ordered ScTa0.25Nb0.75O4 (Pmm2) by r²SCAN => energy of formation -3.35 eV per atom
BiSnTe (Imm2) by r²SCAN => energy of formation -0.12 eV per atom
ordered Sn0.75Ge0.25 (P-4m2) by r²SCAN => energy of formation 0.04 eV per atom
MgCu2 Laves phase by GGA-PBEsol => energy of formation -0.13 eV per atom [measured: formation enthalpy -38.09 kJ/mol (calorimetry)]